According to MS2, a 2D sheet of trigonal HfSeTe (P3m1) (N = 3 layers) has a density of states within about 0.2 eV of the Fermi level of 0.199 states/eV per atom.

At the GGA-PBEsol level, a neutral Cd vacancy (V(Cd)) in trigonal CdTe (P3m1) (36-atom supercell) (remark: doubtful) shows a net spin moment of the cell of 0.454 μB and a largest spin moment on one atom of 0.037 μB.

According to GGA-PBE, monoclinic CsRbGa2S4 (C2) has a mean electron mass of 0.33 m_e.

At the GGA-PBE level, the beta-FeB (001) surface (6.0-Å-thick slab) shows a density of states within about 0.2 eV of the Fermi level of 0.620 states/eV per atom, a spin polarisation near the Fermi level of -35.61 % and a largest spin moment on one atom of 2.035 μB.

According to GGA-PBEsol, tetragonal MgNi2O4 (I41/a) has a lattice constant a of 5.841 Å, a lattice constant c of 8.072 Å, a density of 4.962 g/cm³, a mean distance to the nearest neighbour of 1.886 Å and a mean distance from Mg to its 4 nearest neighbours of 1.971 Å.

At the HSE06@PBE level, the trigonal Sn3SeTe2 (10-10) surface (P-3m1) (15.1-Å-thick slab) shows a computed smallest direct gap of 0.273 eV.

At the GGA-PBEsol level, the monoclinic BaSeS3 (100) surface (P21/m) (16.3-Å-thick slab) shows a surface energy of 0.3 J/m2.

At the LDA level, a Cs substitutional (Cs(Ac)) in cubic Ac (Fm-3m) (3.7% Cs-doped) (remark: doubtful) shows a density of states within about 0.4 eV of the Fermi level of 1.559 states/eV per atom.

At the GGA-PBE level, the tetragonal RuIr (110) surface (P4/mmm) (7.6-Å-thick slab) shows a density of states within about 0.2 eV of the Fermi level of 1.221 states/eV per atom.

According to PET-OMat-S (machine-learned potential), orthorhombic ordered Hf0.5Ti0.5B (Pmn21) (remark: without LO-TO splitting) has a top optical phonon of 718 cm-1.

According to rev-vdW-DF2, S substituting for Se (S(Se)) (next to 3 Hf) in trigonal HfTaSe4 (P-3m1) (1 out of 16) has a substitution energy of -0.6 eV.

At the GGA-PBEsol level, bridgmanite (MgSiO3) (Pnma) shows a computed band gap of 5.8 eV. Experimentally, MgSiO3 (enstatite, Pbca) has a band gap of 8.8 eV (300 K, normal-incidence specular reflectance).

At the PW91 level, monoclinic TiV3O8 (P2/m) shows a density of states within about 0.4 eV of the Fermi level of 0.449 states/eV per atom, a spin polarisation near the Fermi level of 86.91 % and a largest spin moment on one atom of 1.119 μB.

According to GGA-PBE, a (001)-oriented surface of wilkmanite (Ni3Se4) (15.8-Å-thick slab) (remark: doubtful: it includes the strain energy of another functional's geometry) has a surface energy of 0.8 J/m2.

At the GGA-PBE level, monoclinic Ti4N4SO (Cm) shows an energy of formation of -1.5 eV/atom.

At the r²SCAN level, the (110) surface of TiGeSi (F222) (4.2 Å film) shows a surface energy of 1.7 J/m2.

At the LAK level, stishovite (SiO2) (P42/mnm) shows a computed smallest direct gap of 6.391 eV. As measured, it has an optical gap of 8.75 eV (single crystal, 290 K, optical absorption threshold).

According to PBE+D3(BJ), orthorhombic CeTe3 (Cmcm) (remark: doubtful) has a density of states within about 0.2 eV of the Fermi level of 1.637 states/eV per atom.

According to GGA-PBEsol, Si substituting for Ga (Si(Ga)) (next to 4 Sb) in orthorhombic In2Ga4P3Sb3 (Pmm2) (1 out of 8) has a density of states within about 0.4 eV of the Fermi level of 0.152 states/eV per atom.

At the PBE+D3(BJ) level, o-SiP2 (Pbam) shows a mean electron mass of 0.31 m_e.

At the GGA-PBEsol level, Zn substituting for Ga (Zn(Ga)) (site 3 of 4) in monoclinic ordered In0.2Ga0.8Sb (Cm) (8.33% Zn-doped) shows a lattice constant a of 14.47 Å, a lattice constant b of 4.372 Å, a lattice constant c of 10.67 Å, a mean distance from the doped site to its 4 nearest neighbours of 2.601 Å and a change in volume per atom of -0.895 %.

According to LDA, cubic K2AgInCl6 (Fm-3m) has a volume of 26 Å³/atom.

According to r²SCAN, Sn substituting for Bi in CaMg2Bi2 (P-3m1) (1 in 12) has a substitution energy of 1.1 eV.

At the WC level, the orthorhombic Cd2ZnS2Se (100) surface (Imm2) (4.1-Å-thick slab) shows a computed smallest direct gap of 2.504 eV.

At the SevenNet-l3i5+D3(BJ) (machine-learned potential) level, cubic Rb4CaCd3Cl12 (Im-3m) shows an energy of formation of -1.8 eV/atom.

According to HSE06@PBE, the (11-20) surface of CdZnSe2 (P3m1) (8.4 Å film) has an ionization energy of 6.5 eV.

At the GGA-PBE level, fluorite-type NbH2 shows a density of states within about 0.4 eV of the Fermi level of 0.361 states/eV per atom.

At the vdW-DF-C09 level, luzonite-type In0.25Ga0.75As shows a computed band gap of 0.0 eV. Experimentally, In0.25Ga0.75As (alloy, F-43m) has a band gap of 1.18 eV (film, strained on GaAs, optical measurement).

At the GGA-PBEsol level, orthorhombic ZrTiSe3S (Amm2) shows a density of 4.906 g/cm³, a mean distance to the nearest neighbour of 2.503 Å, a lattice constant a of 3.576 Å, a lattice constant b of 8.963 Å, a lattice constant c of 8.617 Å and a mean distance from S to its 3 nearest neighbours of 2.446 Å.

At the GGA-PBEsol level, MgScInC2 (P-4m2) shows a lattice constant a of 3.853 Å, a lattice constant c of 5.348 Å, a density of 4.352 g/cm³, a mean distance to the nearest neighbour of 2.284 Å and a mean distance from In to its 6 nearest neighbours of 2.532 Å.

According to PBE+D3, a 2D sheet of monoclinic SnSSe (Cm) (1L) (remark: doubtful) has an ionization energy of 6.1 eV.

According to GGA-PBEsol, a neutral Sn vacancy (V(Sn)) in trigonal SnSi5C6 (P3m1) (48-atom cell, chemical potentials of the pure elements) has a defect formation energy of 4.0 eV.